Computed values

Crystal & Space group & Case & Functional & Remark & Result & experiment \\
\hline
Hf-Cr-In compound HfCr$_4$In$_3$ & P4/mmm & - & PBEsol+DMFT & - & largest long-lived d-shell local moment in the paramagnetic state 3.784 Bohr magnetons; max. d-shell μ$_{inst}$ 3.966 Bohr magnetons & - \\
Ag$_2$B$_2$S$_3$Se & P1 & P1 atomic arrangement with 42% mixed pairs & optB88-vdW & - & calculated band-gap energy 2.00 eV & - \\
CaAl$_2$Te$_4$ (calcium aluminum telluride) & I422 & (110) in-plane biaxial strain of +3%, no out-of-plane cell relaxation & LMBJ & - & reciprocal of the direction-averaged inverse hole effective mass 0.601 m0 & - \\
Pb$_4$S$_2$SeTe & R3m & - & r²SCAN & - & cell parameter a 4.359 Å; c 42.66 Å; mass density 7.804 g/cm³; average nearest-neighbor distance 3.053 Å & - \\
HgInTeI & P3m1 & biaxial ε$_∥$ = -1.6%, (0001) plane & HSE06+D3 & - & calculated band-gap energy 1.71 eV & - \\
NaLiV$_2$Se$_3$S & C2/m & biaxial ε$_∥$ = +3%, (001) plane & r²SCAN & - & volume per atom 18.1 Å³ per atom & - \\
pyrite-type GeN$_2$ & Pa$\bar{3}$ & - & r²SCAN & - & median energy of optical excitations 8.701 eV & - \\
FePt2Ge & Fm-3m & - & DFT-LDA & - & electronic density of states near the Fermi level (within about 0.2 eV) 1.191 states/eV per atom; avg. Fermi velocity v$_F$ 3.215 10⁵ m/s; electron spin polarization in an energy window around E$_F$ -55.93 %; largest atomic spin magnetic moment 2.714 Bohr magnetons & - \\
Hf4WC2N3 & I4mm & - & GGA-PBEsol & - & lowest zone-centre optic mode frequency (negative when imaginary) 82.80 cm-1 & - \\
Co-Pt-Ni-Ag compound CoPtNi$_2$Ag$_4$ & I4mm & - & optB88-vdW & doubtful: it includes the strain energy of another functional's geometry & formation enthalpy 0.27 eV atom⁻¹ & - \\
ScAgS$_2$ (scandium silver sulfide) & P3m1 & - & RPA@r²SCAN & - & formation enthalpy -1.48 eV atom⁻¹ & - \\
BiSbO$_2$Se & Cmmm & biaxial ε$_∥$ = -1.5%, (001) plane & MACE-MPA-0 (machine-learned potential) & - & volume per atom 17.9 Å³ per atom & - \\
ZrTiPt$_{10}$P$_2$ (zirconium titanium platinum phosphide) & I4/mmm & - & PET-MAD-S 1.6 (machine-learned potential) & - & Hill shear modulus 68.28 GPa; Hill-averaged Young's modulus 183.4 GPa; elastic stiffness c11 323.6 GPa; elastic stiffness c12 118.2 GPa; elastic stiffness c13 137.6 GPa; elastic stiffness c33 319.7 GPa & - \\
Mo2Se3Te & Cm & - & optB88-vdW & doubtful: it includes the strain energy of another functional's geometry & ΔE vs. Pm order 24.38 meV atom⁻¹ & - \\
cubic pyrochlore Ca$_2$Ta$_2$O$_7$ & - & [110] axis strained uniaxially by -0.5% & PET-OMAD-S (machine-learned potential) & - & volume per atom 12.8 Å³ per atom & unstrained Ca2Ta2O7 (Fd-3m): volume 12.67 Å³/atom (diffraction) \\
SnPb$_6$Si (tin lead silicide) & Amm2 & - & PET-OMAD-S (machine-learned potential) & without LO-TO splitting & highest phonon wavenumber at q = 0 (without LO–TO splitting) 141 cm-1 & - \\
Pb$_4$GeS$_2$Se$_3$ & R$\bar{3}$m & with the lattice vectors of Pb$_4$SnS$_2$Se$_3$ & PBE0 & - & calculated E$_g$ (direct) 1.395 eV & - \\
YSiGe & P$\bar{6}$m2 & P$\bar{6}$m2 atomic arrangement with 100% mixed pairs & r²SCAN+SOC & - & calculated band-gap energy 0.00 eV & - \\
Hf-Co compound HfCo$_8$ & I4/mmm & - & MACE-MPA-0 (machine-learned potential) & - & elastic stiffness c44 109.2 GPa; Poisson's ratio (Voigt–Reuss–Hill average) 0.296; isotropic aggregate V$_P$ 5.337 km/s; polycrystalline shear wave velocity 2.874 km/s; Debye temperature from elastic wave velocities 418.4 K & - \\
C$_2$H$_8$N$_2$ & P2$_1$/c & 3 GPa & HSE06+D3 & - & cell parameter a 4.710 Å; b-axis lattice constant 4.837 Å; c 6.735 Å; mass density 1.374 g/cm³; average nearest-neighbor distance 1.054 Å; shortest C nearest-neighbour distance 1.091 Å & C2H8N2 (P21/c): a = 5.102, b = 7.197, c = 5.535 Å (274 K, X-ray diffraction, on the paper's own axes) \\
Ti-Au compound Ti$_2$Au$_3$ & Cmcm & - & GGA-PBEsol & - & electronic density of states near the Fermi level (within about 0.2 eV) 0.664 states/eV per atom; electron spin polarization in an energy window around E$_F$ 28.78 %; largest atomic spin magnetic moment 0.451 Bohr magnetons & - \\
Pb$_3$SnSeTe$_2$S & Pmm2 & (001) in-plane biaxial strain of +1.6%, no out-of-plane cell relaxation & rMS-RPBEl & - & calculated band-gap energy 0.26 eV & - \\
Mn-Ir-Co-Al compound MnIrCoAl & P4/nmm & [001] axis strained uniaxially by +2.4% & r²SCAN & - & calculated band-gap energy 0.00 eV & - \\
C$_2$P$_2$O$_6$S$_2$ & C2/c & 6 GPa & r²SCAN+D3(BJ) & - & volume per atom 12.5 Å³ per atom & - \\